The point defect V_Si⁰ (next to 4 Si) in a sheet of Si₂Se (periodic cell with 24 atoms) was studied in optPBE-vdW (remark: doubtful), where its ionization potential equals 5.20 eV. SnGe₂C₃Si₂ in P1 was studied in r2SCAN, where its shear modulus (Hill average) equals 111.2 GPa, its Young's modulus (Hill average) equals 265.3 GPa, its Poisson's ratio (Hill average) equals 0.192, its Vickers hardness (empirical estimate) equals 16.80 GPa, its longitudinal speed of sound in a polycrystal equals 7.520 km/s and its transverse speed of sound in a polycrystal equals 4.641 km/s. Within optB86b-vdW, a neutral Mo-on-Ta antisite (next to 6 Se) in TaMoSe3Te in Pmm2 (24-atom cell, from the pure elements) (remark: doubtful: it includes the strain energy of another functional's geometry) is found to have a formation energy of 0.47 eV. A (100)-oriented surface of RhGaO₄ in I4₁md (9.5 Å thick layer) was studied in r2SCAN, where its mean distance to the nearest neighbour equals 1.901 Å, its distance between the film's outermost nuclei equals 8.924 Å and its shortest distance between two atoms equals 1.836 Å. Within TASK, a (110) slab of InGaBi₂ (around 13 Å in thickness, indices relative to the ordered structure's axes, outermost Bi exchanged for Sb) (remark: doubtful) is found to have a density of states within about 0.2 eV of the Fermi level of 0.341 states/eV per atom. The point defect Mo_Ta in Ta₂O₅ in Cmmm (25% Mo substitution) was studied in PBEsol+DMFT, where its largest lasting moment of a d shell in the paramagnet equals 0.884 μB and its largest instantaneous moment of a d shell equals 1.656 μB. In substituting for Si in Cu2ZnSiSe4 in Pmn21 (1 in 4) was studied in PBEsol, where its calculated widest gap near the Fermi level equals 0.430 eV and its calculated gap between filled and empty levels equals 0.000 eV. As measured, Cu2ZnSiSe4 (Pmn21) has a band gap of 2.35 eV (roughly, a direct gap, at room temperature, by electrolyte electroreflectance, on a single crystal). Within HSE12s, the point defect Ge_O (site 1 of 4) in Ba₂ZnO₃ in C2/c (site fraction 1/12) is found to have a calculated widest gap near the Fermi level of 1.686 eV and a calculated gap between filled and empty levels of 1.686 eV. The point defect V_Nb⁰ in Nb₂Cr in I4/mmm (periodic cell with 27 atoms) was studied in HSE06, where its density of states within about 0.4 eV of the Fermi level equals 0.800 states/eV per atom. Within r²SCAN+SOC, a (010)-oriented surface of V₄Rh in C2/m (6.2 Å thick layer) is found to have a density of states within about 0.2 eV of the Fermi level of 1.110 states/eV per atom. Within MACE-MPA-0 (machine-learned potential), the point defect V_O⁰ (site 3 of 4) in YScGe₂O₇ in C2 (33-atom host supercell, chemical potentials taken from the elemental phases) is found to have a formation energy of 3.86 eV. Ge substituting for Si (4-fold site) in Zr2NiSi2 in C2/m (1 in 12) was studied in PBEsol, where its density of states within about 0.4 eV of the Fermi level equals 0.545 states/eV per atom. Within HSE06, a (110)-oriented surface of LiMgN in F4̄3m (7.0 Å thick layer) is found to have an electron affinity of 2.37 eV. Within v2-sregTM, SrAuAl in Pnma is found to have a density of states within about 0.4 eV of the Fermi level of 0.473 states/eV per atom. Within r2SCAN, the (10-10) surface of Pt2PdSn6 in P-3m1 (11.8 Å film) is found to have a work function of 4.48 eV. A (010)-oriented surface of GaAl₄PAs₄ in Cm (4.0 Å thick layer) was studied in PBEsol, where its surface energy equals 0.68 J/m². Within HISS, the (001) surface of SrPtGe in P213 (13.2 Å film) is found to have a calculated band gap of 0.00 eV. SnPb₃Se₄ in C2/m was studied in r²SCAN+rVV10, where its mean distance from Sn to its 3 nearest neighbours equals 2.707 Å. ScGeSe3 in Cmc21 was studied in vdW-DF2, where its density of states within about 0.2 eV of the Fermi level equals 0.434 states/eV per atom. Within LDA, a nanosheet of LaHBr₂ in P6₃/mmc (layer number N = 1) (remark: doubtful: it includes the strain energy of another functional's geometry) is found to have a formation energy of -1.86 eV per atom. Within GW (G0W0@r²SCAN), the point defect V_O⁰ (4-fold site) in CaPdO₃ in Cmcm (periodic cell with 30 atoms) is found to have a calculated widest gap near the Fermi level of 0.554 eV and a calculated gap between filled and empty levels of 0.554 eV. Zn₂TeSe in Pmc2₁ was studied in WC, where its formation energy equals -0.52 eV per atom. RbSbTe₂ in R3m was studied in TASK, where its mean electron effective mass equals 0.20 electron masses. Within PBEsol+DMFT, LaFeAl₂O₆ in R3 (remark: not the ground state) is found to have a largest lasting moment of a d shell in the paramagnet of 4.752 μB and a largest instantaneous moment of a d shell of 4.775 μB.